Simulation summary

According to LDA, the (10-10) surface of Mn6Ge2P (space group P-62m) (21.9 Å film) (remark: doubtful: it includes the strain energy of another functional's geometry) has a surface energy γ of 2.4 J/m2.

At the r²SCAN level, a molybdenum dopant on a germanium site in GeCu₂O₄ (space group Fddd, no. 70) (1 in every 4 substituted) shows an a of 7.951 Å, a b-axis lattice constant of 7.944 Å, a cell length c of 9.903 Å, an avg. dopant–NN distance (4 neighbors) of 1.806 Å and a ΔV_atom/V_atom of 3.099 %.

According to HSE, NpOSe (space group P4/nmm, no. 129) has a highest spin magnetic moment among all atomic sites of 2.756 Bohr magnetons.

According to optB88-vdW, the (100) surface of V5Si (space group Cmmm) (8.1 Å film) has a DOS near E_F (about ±0.2 eV) of 1.011 states/eV per atom.

According to r2SCAN+SOC, a neutral missing palladium atom (site 1 of 4) in LaPd₉In₂ (space group P4/mmm, no. 123) (periodic cell with 24 atoms) has a DOS near E_F (about ±0.4 eV) of 0.590 states/eV per atom.

According to r²SCAN, a phosphorus dopant on a sulfur site (next to 1 Cu, 1 Hf and 2 Sc) in ScCuHfS₄ (space group Imma, no. 74) (1 in every 16 substituted) has an a of 7.341 Å, a b-axis lattice constant of 7.330 Å, a cell length c of 10.45 Å, an avg. dopant–NN distance (4 neighbors) of 2.484 Å and a ΔV_atom/V_atom of 0.206 %.

At the GGA-PBEsol level, LaRh₂Si₂(100) surface (space group I4/mmm, no. 139) (6.1 Å thick film) shows a vacuum work function of 3.9 eV.

At the PET-OMat-S (machine-learned potential) level, Ru₂Co₅Ni₃ (space group P3m1, no. 156) shows a B_0 of 200 GPa.

At the HISS level, EuCuGa₃(100) surface (space group I4mm, no. 107) (8.4 Å thick film) (remark: not the ground state; doubtful: it includes the strain energy of another functional's geometry) shows a surface energy γ of 1.0 J/m2.

At the HSE level, Li₉BiSb₂(001) surface (space group Immm, no. 71) (20.8 Å thick film) shows a calculated E_g of 1.2 eV.

At the GGA-PBEsol level, Eu₂CN₂Cl₂(100) surface (space group C2/m, no. 12) (9.4 Å thick film) shows a valence band maximum below the vacuum level of 1.8 eV.

At the r²SCAN level, Zr₅ScSn₂ (space group I4/mmm, no. 139) shows a DOS near E_F (about ±0.4 eV) of 1.059 states/eV per atom, a Voigt–Reuss–Hill shear modulus of 44.29 GPa, a VRH Young's modulus of 115.7 GPa, an energy of mixing ΔE_mix (reference states: Sc₃Sn and Zr₃Sn, both in space group Pm3̄m) of -2.843 meV per atom, a Poisson's ratio (Voigt–Reuss–Hill average) of 0.306 and a longitudinal sound speed in the polycrystalline material of 4.798 km s⁻¹.

At the N12-SX level, the (010) surface of CdZn3S3Se (space group Cm) (5.9 Å film) shows a calculated smallest direct gap of 3.474 eV.

According to HSE, Sr₂Pd₂Bi₃(100) surface (space group C2/m, no. 12) (10.6 Å thick film) (remark: doubtful: it includes the strain energy of another functional's geometry) has a surface energy γ of 0.4 J/m2.

At the r²SCAN level, the (100) surface of SrScAs (space group I4/mmm) (4.4 Å film) shows a DOS near E_F (about ±0.2 eV) of 1.734 states/eV per atom.

At the r2SCAN+D3(BJ) level, TaNb₂WS₈ (space group Imm2, no. 44) shows an a of 3.291 Å, a b-axis lattice constant of 24.49 Å and a cell length c of 5.702 Å.

At the TASK level, MgS₂C₂O₆F₆ (space group R3̄, no. 148) shows an electron effective mass of 2.58 m_0.

At the r2SCAN+D3(BJ) level, a two-dimensional (2D) nanosheet of monoclinic vanadium ditelluride (1L) shows a vacuum work function of 5.0 eV. When VTe2 (P-3m1) is measured, the work function is 4.7 eV (film, 1 layer, (001) face, 300 K, synchrotron photoemission).

At the HISS level, C substituting for O (6-fold site) in SrCu2O3 (space group Cmmm) (5.56% C) (remark: doubtful: the cell isn't fully relaxed) shows a DOS near E_F (about ±0.4 eV) of 0.187 states/eV per atom.

According to r2SCAN+SOC, MoRu₇(112̄0) surface (space group P6̄m2, no. 187) (4.1 Å thick film) has a DOS near E_F (about ±0.2 eV) of 1.126 states/eV per atom.

At the r²SCAN level, Fe₃Ni₄(010) surface (space group Immm, no. 71) (8.8 Å thick film) shows a DOS near E_F (about ±0.2 eV) of 0.798 states/eV per atom, a degree of spin polarisation around E_F of -66.34 % and a highest spin magnetic moment among all atomic sites of 3.134 Bohr magnetons.

According to r²SCAN, OsAl₂(001) surface (space group I4/mmm, no. 139) (12.4 Å thick film) has an average nearest-neighbour interatomic distance of 2.596 Å, a height difference between the highest and lowest nuclei in the film of 10.92 Å and a smallest interatomic separation of 2.584 Å.

At the GGA-PBEsol level, a neutral O vacancy in Sr2TiGaO6 (space group Fm-3m) (30-atom cell, from the pure elements) shows a defect formation enthalpy ΔH_f of -0.2 eV.

According to HSE, a tin dopant on a phosphorus site (site 3 of 3) in Ga₆Al₂N₅P₃ (space group Cm, no. 8) (1 in every 6 substituted) (remark: doubtful: the k-mesh, or the interpolation on it, may be too coarse) has a DOS near E_F (about ±0.4 eV) of 0.036 states/eV per atom.